{"compound": "Ni", "space_group": "#225", "system": "(111) biaxial strain, ε = -1%", "method": "DFT (PBE)", "N(E) within ~0.2 eV of EF [states/eV per atom]": 1.559, "mean Fermi speed [10⁵ m/s]": 2.968, "degree of spin polarisation around EF [%]": -78.59, "maximum local spin moment [μ_B]": 0.661, "strain energy per atom [meV per atom]": 2.713, "average of the two in-plane principal stresses (tension taken as positive) [GPa]": -4.344, "measured": "unstrained Ni (Fm-3m): ordered moment 0.6 μB (for Ni, reduced to saturation at 0 K)"}
{"compound": "Ba4Co6SeO16", "space_group": "Fmm2", "method": "r2SCAN meta-GGA", "maximum local spin moment [μ_B]": 2.860}